PET-OMat-S (machine-learned potential) gives TiCo₆Sn₃Si₃ (P3m1, trigonal) an elastic constant C44 of 61.38 GPa, a Poisson's ratio (Hill average) of 0.297, a longitudinal speed of sound in a polycrystal of 5.794 km/s, a transverse speed of sound in a polycrystal of 3.116 km/s and an elastic Debye temperature of 430.4 K.

PET-MAD-S 1.6 (machine-learned potential) gives TiSiC₂ (R3m, rhombohedral) an elastic constant C44 of 67.01 GPa and a Poisson's ratio (Hill average) of 0.268.

SevenNet-0 (machine-learned potential) gives stannite-type Ag₂ZnGeS₄ an elastic constant C44 of 19.36 GPa, a Poisson's ratio (Hill average) of 0.363, a longitudinal speed of sound in a polycrystal of 4.043 km/s, a transverse speed of sound in a polycrystal of 1.873 km/s and an elastic Debye temperature of 223.8 K.

MEAM (force field) predicts that CoFeNi2 (P4mm) has an elastic constant C44 of 89.12 GPa, a Poisson's ratio (Hill average) of 0.329, a longitudinal speed of sound in a polycrystal of 5.820 km/s, a transverse speed of sound in a polycrystal of 2.940 km/s and an elastic Debye temperature of 438.2 K.

rigid-ion Morse (force field) gives CaZnO₂ (R3̄m, rhombohedral) an elastic constant C44 of 88.47 GPa, a Poisson's ratio (Hill average) of 0.301, a longitudinal speed of sound in a polycrystal of 6.716 km/s, a transverse speed of sound in a polycrystal of 3.586 km/s and an elastic Debye temperature of 532.2 K.

PET-OMat-S (machine-learned potential) gives Ga₃Al₃As₅P (P3m1, trigonal) an elastic constant C44 of 34.09 GPa.

As measured, Pd (Fm-3m) has a C44 of 71.7 GPa (at room temperature, on a single crystal). PBEsol gives face-centered cubic palladium an elastic constant C44 of 78.85 GPa.

PET-OMat-S (machine-learned potential) gives MgCo6Si6 (P6/mmm) an elastic constant C44 of 90.30 GPa.

PBE predicts that PdIn (Pm-3m) has an elastic constant C44 of 45.08 GPa, a Poisson's ratio (Hill average) of 0.386, a longitudinal speed of sound in a polycrystal of 3.858 km/s, a transverse speed of sound in a polycrystal of 1.661 km/s and an elastic Debye temperature of 213.3 K.

PET-OMAD-S (machine-learned potential) predicts that TaSi3C4 (P3m1) has an elastic constant C44 of 59.40 GPa, a Poisson's ratio (Hill average) of 0.281, a longitudinal speed of sound in a polycrystal of 7.826 km/s, a transverse speed of sound in a polycrystal of 4.318 km/s and an elastic Debye temperature of 638.8 K.

MACE-MPA-0 (machine-learned potential) predicts that MnFePtCo (P4mm, tetragonal) has an elastic constant C44 of 117.0 GPa.

SevenNet-0+D3(BJ) (machine-learned potential) predicts that lithium indate (LiInO₂) (P4/nmm, tetragonal) has an elastic constant C44 of 23.90 GPa.

EAM (force field) predicts that FePd₂Ni₃ (P4mm, tetragonal) has an elastic constant C44 of 87.16 GPa, a Poisson's ratio (Hill average) of 0.350, a longitudinal speed of sound in a polycrystal of 4.716 km/s, a transverse speed of sound in a polycrystal of 2.264 km/s and an elastic Debye temperature of 326.6 K.

Measurements on Sr (fcc, Fm-3m) find a Poisson's ratio of 0.28 (polycrystal). PBEsol predicts that bcc strontium has an elastic constant C44 of 16.04 GPa and a Poisson's ratio (Hill average) of 0.259.

PET-OMat-S (machine-learned potential) predicts that HgMgS₂ (P3m1, trigonal) has an elastic constant C44 of 16.64 GPa.

SevenNet-l3i5 (machine-learned potential) gives TiInO₃ (R3c, rhombohedral) an elastic constant C44 of 43.02 GPa.

PBEsol gives ZrMg (P4/mmm, tetragonal) (cell parameters taken from PdMg) an elastic constant C44 of 112.8 GPa.

PET-OMat-S (machine-learned potential) gives CdCrSeTe (R3m, rhombohedral) an elastic constant C44 of 7.45 GPa, a Poisson's ratio (Hill average) of 0.398, a longitudinal speed of sound in a polycrystal of 3.181 km/s, a transverse speed of sound in a polycrystal of 1.310 km/s and an elastic Debye temperature of 142.5 K.

PET-OMat-S (machine-learned potential) gives GaInAsSb (R3m, rhombohedral) an elastic constant C44 of 22.87 GPa.

PET-OMat-S (machine-learned potential) gives Ba₂CrVS₆ (P3̄m1, trigonal) an elastic constant C44 of 3.08 GPa and a Poisson's ratio (Hill average) of 0.388.

PBEsol gives tantalum monoarsenide (TaAs) (I4₁md, tetragonal) an elastic constant C44 of 96.53 GPa, a Poisson's ratio (Hill average) of 0.276, a longitudinal speed of sound in a polycrystal of 5.116 km/s, a transverse speed of sound in a polycrystal of 2.844 km/s and an elastic Debye temperature of 366.1 K.

SevenNet-l3i5 (machine-learned potential) gives CrFeB₂ (I4₁md, tetragonal) an elastic constant C44 of 141.8 GPa, a Poisson's ratio (Hill average) of 0.302, a longitudinal speed of sound in a polycrystal of 7.971 km/s, a transverse speed of sound in a polycrystal of 4.245 km/s and an elastic Debye temperature of 697.9 K.

AM05 predicts that L12 Ni₃Pt (Pm3̄m, cubic) has an elastic constant C44 of 147.0 GPa and a largest spin moment on one atom of 0.666 μB.

PBEsol predicts that HfCr₃N₄ (Pm3̄m, cubic) (remark: not the ground state) has an elastic constant C44 of 140.6 GPa, a largest spin moment on one atom of 2.567 μB, a Poisson's ratio (Hill average) of 0.230, a longitudinal speed of sound in a polycrystal of 7.562 km/s, a transverse speed of sound in a polycrystal of 4.480 km/s and an elastic Debye temperature of 696.4 K.